As measured, YTaO4 (phase not stated) has an optical gap of 5.1 eV (absorbance spectrum). According to HSE, yttrium orthotantalate [P-4m2] has a calculated band-gap energy of 3.94 eV.
In the lab, unstrained As2S3 (amorphous, glass) shows an optical gap of 2.39 eV (approximate). According to HSE06@PBE, arsenious sulfide [C2/m] (with the lattice vectors of As<sub>2</sub>Se<sub>3</sub>) has a calculated band-gap energy of 1.20 eV.
According to TPSS, IrPtGe2 [Pmn21] (at 9 GPa) has a calculated band-gap energy of 0.00 eV.
Measurements on unstrained GaN (2H, P63mc) find a band gap of 3.39 eV (direct). According to LDA, hexagonal gallium mononitride (under biaxial strain of +2.4% in the (0001) plane) has a calculated band-gap energy of 1.41 eV.
According to LDA, barium monogermanide [P6<sub>3</sub>/mmc] (wurtzite-type initial configuration) has a calculated band-gap energy of 0.00 eV.
At the GGA-PBE level, Al<sub>3</sub>PAs<sub>2</sub> [Imm2] (at a pressure of 3 GPa) shows a calculated band-gap energy of 1.41 eV.
According to PW91, Mg4TeSeS2 [Cm] has a calculated band-gap energy of 1.98 eV.
As measured, PbS0.5Se0.5 (alloy, Fm-3m) has a band gap of 0.33 eV (300 K). At the PBE0@PBE level, Pb<sub>2</sub>SSe [Amm2] shows a calculated band-gap energy of 1.79 eV.
According to GW (G0W0@PBE), In<sub>2</sub>SeS [P-3m1] (under biaxial strain of -4.5% in the (0001) plane) has a calculated band-gap energy of 2.04 eV.
At the PBE+rVV10L level, B2 CuZr (+0.5% strain applied along the [110] axis) shows a calculated band-gap energy of 0.00 eV.
According to HSE06@PBE, hafnium tin oxide (HfSn<sub>3</sub>O<sub>8</sub>) [I-42m] (at a pressure of 2.5 GPa) has a calculated band-gap energy of 3.48 eV.
In experiments on unstrained ZnF2 (P42/mnm), the band gap is 7.0 eV. According to mBJ, rutile zinc(II) fluoride [P4<sub>2</sub>/mnm] (-0.8% strain applied along the [100] axis) has a calculated band-gap energy of 6.57 eV.
At the HSE level, ZrSi<sub>5</sub>C<sub>6</sub> [P3m1] shows a calculated band-gap energy of 1.31 eV.
At the HSE level, Ba<sub>2</sub>SbNbS<sub>6</sub> [P-3m1] (with the lattice vectors of Ba<sub>2</sub>SbNbSe<sub>6</sub>) shows a calculated band-gap energy of 0.86 eV.
According to GGA-PBEsol, the Nb-V-Re compound Nb<sub>2</sub>VRe [P2/m] (+2% strain applied along the [010] axis) has a calculated band-gap energy of 0.00 eV.
According to PBE+D4, In<sub>5</sub>P<sub>4</sub>As [Imm2] has a calculated band-gap energy of 0.31 eV.
According to GGA-PBE, ruthenium cobalt nickel silicide (RuCoNiSi<sub>6</sub>) [P3m1] (under biaxial strain of +1.5% in the (0001) plane, other dimensions fixed) has a calculated band-gap energy of 0.00 eV.
According to HSE06@PBE, WMoSeTe<sub>3</sub> [P3m1] ([11-20]–[1-100] shear strain: +1.5%) has a calculated band-gap energy of 1.05 eV.
When CaZn2N2 (trigonal, isostructural to CaMg2N2, P-3m1) is measured, the band gap is 1.98 eV (ceramic, 10 K, photoluminescence). According to r²SCAN, calcium zinc nitride (CaZn<sub>2</sub>N<sub>2</sub>) [P2/m] has a calculated band-gap energy of 0.00 eV.
According to GGA-PBE, titanium niobium molybdenum nitride (TiNb<sub>2</sub>Mo<sub>3</sub>N<sub>6</sub>) [P3m1] ([11-20]–[1-100] shear strain: +2.25%) has a calculated band-gap energy of 0.00 eV.
At the optB86b-vdW level, the Fe-Co compound FeCo<sub>3</sub> [Pmm2] (under biaxial strain of -3% in the (010) plane) shows a calculated band-gap energy of 0.00 eV.
According to HSE, BiSbSe<sub>4</sub> [Cmcm] has a calculated band-gap energy of 1.07 eV.
At the GGA-PBEsol level, HgZnTe2 [P63mc] shows a calculated band-gap energy of 0.00 eV.
According to r²SCAN, In4PAs3 [Fmm2] has a calculated band-gap energy of 0.56 eV.
According to r²SCAN+rVV10, GaB<sub>4</sub>N<sub>5</sub> [R3m] (under biaxial strain of +1% in the (10-10) plane) has a calculated band-gap energy of 2.60 eV.
According to HSE, Mo<sub>2</sub>STe<sub>3</sub> [P3m1] (under biaxial strain of +1% in the (0001) plane) has a calculated band-gap energy of 0.53 eV.
At the HSE06@PBE level, a sheet of ZrPtS<sub>2</sub>Se<sub>2</sub> (biaxial in-plane strain ε = +1.5%) shows a calculated band-gap energy of 1.33 eV.
At the GGA-PBEsol level, WHfSe2Te2 [P-6m2] (-2% uniaxial strain along [11-20]) shows a calculated band-gap energy of 0.00 eV.
Experiment gives unstrained CdCr2S4 (spinel, Fd-3m) an optical gap of 1.6 eV (298 K). According to PBEsol+U, cadmium thiochromite thiospinel (under biaxial strain of +1% in the (001) plane) has a calculated band-gap energy of 0.90 eV.
At the rev-vdW-DF2 level, barium lead oxide (BaPbO<sub>2</sub>) [Pma2] (+1% strain applied along the [100] axis) shows a calculated band-gap energy of 1.69 eV.
According to GGA-PBE, YScTa<sub>2</sub>Ga<sub>4</sub>As<sub>4</sub> [C222] (+1% strain applied along the [100] axis) has a calculated band-gap energy of 0.00 eV.
According to GW (G0W0@PBEsol), 3R-MoS2 [R3m] (+0.5% biaxial strain in the (0001) plane) has a calculated band-gap energy of 1.11 eV.